Calculated properties

crystal & space group & method & bulk modulus [GPa] & observed \\
\hline
Au7In3Sn2Bi3 & P3m1 & PET-MAD-S 1.6 (machine-learned potential) & 64 & - \\
Ga2AlP3 & P3m1 & PET-OMAD-S+D3(BJ) (machine-learned potential) & 85 & - \\
In₂AlP₂As & #156 & PET-OMAD-S (machine-learned potential) & 65 & - \\
Cd₂SnSe₃ & #164 & PBEsol & 68 & - \\
Nb₂TiHfO₈ & #47 & PET-OMat-S (machine-learned potential) & 211 & - \\
Mg₄SeTe₃ & #115 & MACE-MPA-0 (machine-learned potential) & 39 & - \\
Ga₆InN₇ & #166 & PET-OMat-S (machine-learned potential) & 190 & - \\
Sc₃Ga₂Al₃N₈ & #6 & MACE-MPA-0 (machine-learned potential) & 152 & - \\
HfSnSSe₃ & #156 & LDA & 46 & - \\
Ga7BP8 & Pm & GFN1-xTB (tight binding) & 75 & - \\
rock-salt lanthanum monoarsenide & - & PBE & 64 & bulk modulus 92 GPa \\
Eu₃In₂O₅F₂ & #139 & SevenNet-l3i5 (machine-learned potential) & 106 & - \\
TiTaMo₂ & #47 & PET-OMAD-S (machine-learned potential) & 192 & - \\
TaCu & #123 & PET-OMAD-S (machine-learned potential) & 176 & - \\
Zn₃SeTe₂ & #119 & PBEsol+D3 & 59 & - \\
Sc₃InGa₂N₆ & #5 & PET-MAD-S 1.6 (machine-learned potential) & 214 & - \\
aluminium diboride & #191 & PET-OMAD-S (machine-learned potential) & 185 & bulk modulus 170 GPa \\
CdHg₂Se₃ & #44 & RPBE & 47 & - \\
FePtNi6 & P4/mmm & EAM (force field) & 186 & - \\
Al₃SbAs₂O₁₂ & #5 & SevenNet-l3i5 (machine-learned potential) & 28 & - \\
NiPdSn₈ & #21 & SevenNet-l3i5 (machine-learned potential) & 53 & - \\
MgPbAl4O8 & F-43m & MACE-MPA-0 (machine-learned potential) & 159 & - \\
MnCoNi₂B₄ & #6 & SevenNet-l3i5 (machine-learned potential) & 279 & - \\
LuAlTa₂O₈ & #3 & SevenNet-l3i5 (machine-learned potential) & 183 & - \\
bcc elemental iron & #229 & PBEsol & 218 & bulk modulus 168 GPa \\
Eu₂STe & #123 & PBE & 40 & - \\
TiAs & Fm-3m & PET-OMAD-S (machine-learned potential) & 121 & - \\
InGaO₃ & #161 & MACE-MPA-0 (machine-learned potential) & 162 & - \\
W₂AlN & #194 & PBEsol & 271 & - \\
Sc₄AlN₅ & #12 & PET-MAD-S 1.6 (machine-learned potential) & 206 & - \\
alpha-tin(II) selenide & - & rVV10 & 29 & bulk modulus 31 GPa (isothermal) \\
Mg₅S₃Se₂ & #160 & MACE-MPA-0 (machine-learned potential) & 52 & - \\